First-principles data

hcp Pt (P63/mmc), +4.5% biaxial strain in the (0001) plane, other dimensions held by PBEsol (remark: without LO-TO splitting) → ω_max(Γ) 148 cm^-1
R8 silicon (R-3, #148), +1% biaxial strain in the (0001) plane by PET-MAD-S 1.6 (machine-learned potential) (remark: without LO-TO splitting) → ω_max(Γ) 466 cm^-1; vs measured: unstrained Si (diamond cubic, Fd-3m): highest zone-centre phonon 520 cm⁻¹ (single crystal, micro-Raman)
zinc-blende CuCl (F-43m), +1.5% biaxial strain in the (110) plane by PBEsol (remark: without LO-TO splitting) → ω_max(Γ) 190 cm^-1; vs measured: unstrained CuCl (F-43m): highest zone-centre phonon 173 cm⁻¹ (single crystal, 80 K, Raman)
Fe2Co5Ni (P4/mmm, #123) by EAM (force field) (remark: without LO-TO splitting) → ω_max(Γ) 312 cm^-1